Simulation summary

r²SCAN gives PtGa<sub>24</sub>B<sub>7</sub>N<sub>32</sub> in P1 a bulk modulus of 204 GPa.

r²SCAN gives NbRh in P4/mmm a shear modulus of 81 GPa and a Young's modulus of 218 GPa.

GGA-PBEsol gives LaNbSi in P4/nmm a mean surface energy of the equilibrium shape of 1.04 J/m², a share of the equilibrium shape on its main form of face of 52.4 %, a flatness of the equilibrium shape of 2.62, an elongation of the equilibrium shape of 1, a sphericity of the equilibrium shape of 0.80 and a formation energy of a 5 nm particle of -0.351 eV per atom.

r²SCAN predicts that Pd6ZnBi in P4/mmm has a bulk modulus of 156 GPa.

derived from HSE06, and from the study of self-trapping (r2SCAN, with the carrier's self-interaction removed), with any spin-orbit correction gives lithium orthovanadate (Li<sub>3</sub>VO<sub>4</sub>) in Pmn2<sub>1</sub> a calculated band gap, with any spin-orbit shift, less the depth of the self-trapped hole's level of 3.95 eV.

r2SCAN+rVV10 gives Lu<sub>3</sub>Pd<sub>2</sub>Ga<sub>9</sub> in Immm a shear modulus of 58 GPa and a Young's modulus of 147 GPa.

G0W0 with spin-orbit coupling predicts that Cs<sub>2</sub>AgTaTe<sub>4</sub> in Fddd has a calculated band gap of 2.6 eV.

r²SCAN predicts that CaNb<sub>31</sub>N<sub>32</sub> in Pm-3m has a volume of 11 Å³ per atom.

r2SCAN+U gives HfVO<sub>4</sub> in P2/c a volume of 10 Å³ per atom.

r2SCAN+rVV10 gives NaTaSb<sub>2</sub> in R-3m a formation energy of -0.2 eV per atom.

r2SCAN for the defects, against the other code's G0W0 band edges gives Ba6SrZr(BO3)6 in R-3 a p-type doping limit above G0W0's valence-band top of 2.14 eV and a n-type doping limit below G0W0's conduction-band bottom of 1.75 eV.

r²SCAN gives an interstitial hydrogen atom in Zr<sub>2</sub>GeN in P6<sub>3</sub>/mmc a binding energy of one added H atom of -0.39 eV, a volume that one added H atom takes up of 1.6 Å³ and a change of the cell's net moment with one H atom added of 0.00 μB.

r²SCAN predicts that Be<sub>32</sub>OSe<sub>31</sub> in P-43m has a volume of 17 Å³ per atom.

r²SCAN predicts that pyrochlore Y<sub>2</sub>Mo<sub>2</sub>O<sub>7</sub> has a volume of 12 Å³ per atom. In experiments on it, the volume is 12.17 Å³/atom (diffraction).

HSE gives Ba<sub>2</sub>AgInO<sub>4</sub> in P4/mmm a calculated least direct gap of 3.20 eV and a calculated band gap with spin-orbit coupling of 2.48 eV.

BEEF-vdW, on RPBE's structures gives the (110) Sc<sub>8</sub>Te surface in I4/mmm an adsorption energy of O by BEEF-vdW of -3.71 eV.

r2SCAN+rVV10 predicts that the (310) LiSc<sub>3</sub>O<sub>4</sub> surface in Pm-3m has a surface energy of 1.7 J/m².

HSE gives aluminum tantalate (AlTaO<sub>4</sub>) in Cmmm a formation energy of -3.0 eV per atom.

r2SCAN+U predicts that SnVO<sub>4</sub> in I4<sub>1</sub>md has a formation energy of -2.2 eV per atom.

r²SCAN predicts that Pt<sub>7</sub>Ag<sub>4</sub> in C2/m has an elongation of the equilibrium shape of 1.11, a flatness of the equilibrium shape of 1.04, a share of the equilibrium shape on its main form of face of 28 %, a mean surface energy of the equilibrium shape of 1.479 J/m², a formation energy of a 5 nm particle of 0.155 eV per atom and a sphericity of the equilibrium shape of 0.93.

r2SCAN+rVV10, against HSE06's band edges gives a germanium-on-selenium substitution in CdZn<sub>2</sub>Se<sub>3</sub> in Cc a defect's donor level, below the conduction-band bottom of 1.52 eV.

r2SCAN+rVV10 predicts that the (110) In<sub>3</sub>SbSe<sub>2</sub> surface in I4/mmm has a work function of 4.2 eV.

r²SCAN gives Y<sub>4</sub>Ti<sub>3</sub>O<sub>12</sub> in R-3 a formation energy of -3.6 eV per atom.

HSE predicts that GaAlSbAs in R3m has a calculated band gap of 0.2 eV.